Computed values

| Formula | Symmetry | Theory | Computed E_gap [eV] | lab value |
|---|---|---|---|---|
| ilmenite TiSnO3 | - | r2SCANh | 2.1 | band gap = 1.82 eV (powder, diffuse reflectance) |
| chalcopyrite CuBSe2 | I-42d | HSEsol | 2.3 | - |
| LiThAsTe | R3m | hybrid DFT (HSE06) | 1.6 | - |
| Na3MoO3F3 | R3, no. 146 | hybrid DFT (HSE06) | 5.6 | - |
| RbLaMg7As6 | R3, no. 146 | hybrid DFT (HSE06) | 1.9 | - |
| LiAlC | F-43m, no. 216 | hybrid DFT (HSE06) | 1.5 | - |
| Cu2ZnI4 | I-4, no. 82 | hybrid DFT (HSE06) | 3.0 | Cu2ZnI4 (I-42m): band gap = 3.1 eV (film, optical absorption) |
| CuSc2InS4 | Cmcm, no. 63 | hybrid DFT (HSE06) | 0.6 | - |
| BiAlO3 | Cm, no. 8 | hybrid DFT (HSE06) | 3.2 | - |
| Zr2NiAl3 | P6_3/mmc, no. 194 | DFT (r2SCAN) | 0.0 | - |
| Li2AlCrO4 | Pc, no. 7 | r2SCAN+U | 3.6 | - |
| SrCu2ZnO4 | P4/mmm | DFT (r2SCAN) | 0.0 | - |
| AgTaS3 | Cmcm, no. 63 | hybrid DFT (HSE06) | 0.4 | - |
| CsOsWO6 | Imma, no. 74 | r2SCAN+U | 0.7 | - |
| TlSn2IrS6 | R-3, no. 148 | hybrid DFT (HSE06) | 2.3 | - |
| ZnFeVO4 | Imma | r2SCAN+U | 0.7 | - |
| AgAuCl4 | I4/m | rev-vdW-DF2 | 0.5 | - |
| Sr2IrNbO6 | R32 | DFT (r2SCAN) | 1.4 | - |
| Ruddlesden-Popper Ba2PbO4 | - | hybrid DFT (HSE06) | 2.5 | band gap = 1.45 eV (powder, diffuse reflectance) |
| Pt2InSe3 | R-3m, no. 166 | hybrid DFT (HSE06) | 0.5 | - |
| BaZnAs2 | Imm2, no. 44 | hybrid DFT (HSE06) | 0.4 | - |
| NaCaBi | Pnma, no. 62 | DFT (r2SCAN) | 0.9 | - |
| β-GaS | P63/mmc | hybrid DFT (HSE06) | 2.4 | band gap = 2.4 eV (approximate) |
| Ag2PdBr6 | R-3, no. 148 | rev-vdW-DF2 | 0.3 | - |